crystal; space group; system; functional; remark; result; lab value
Rb6BiAs (rubidium bismuth arsenide); P4/mmm; under 1.5 GPa; PBE+D3; -; hole mass (harmonic mean over directions) 0.860 m_e; -
TiSi2O6; C222; under 3 GPa; DFT-HSE06; -; theoretical band gap 5.97 eV; -
MgZnSn2O6; R3; -; DFT-PBEsol; -; formation energy -1.87 eV per atom; -
ordered In0.5Ga0.5Sb; P3m1; -; vdW-DF; without LO-TO splitting; highest zone-center phonon 185 cm⁻¹; -
Mg3ZnSe4; P3m1; -; WC; -; electron effective mass 0.16 electron masses; -
Ga3AlN3P; Cm; uniaxial strain ε = -3% along [001]; DFT-PBEsol; -; volume 12.9 Å³ per atom; -
ordered Ta0.5Nb0.5N; Pmm2; under 3 GPa; MACE-MPA-0 (machine-learned potential); -; volume 10.8 Å³ per atom; -
ordered Sc0.6Al0.4N; C2/m; -; DFT (LDA); -; hole mass (harmonic mean over directions) 0.418 m_e; -
CuGa2GeN4; P-6m2; -; PET-MAD-S 1.6 (machine-learned potential); -; volume 10.9 Å³ per atom; -
B6P; R-3m; -2% biaxial strain in the (10-10) plane; revPBE; -; theoretical band gap 2.37 eV; unstrained B6P (R-3m): band gap 3.3 eV (300 K, indirect)
NaMgAs (sodium magnesium arsenide); P4/nmm; (001) in-plane biaxial strain of -2.4%; DFT-PBE; -; volume 22.6 Å³ per atom; unstrained NaMgAs (P4/nmm): volume 23.18 Å³/atom (diffraction)
Mn9Ag2CuO16 (manganese silver copper oxide); C222; -; PBE+U; -; magnetic moment 1.21 μB per atom; -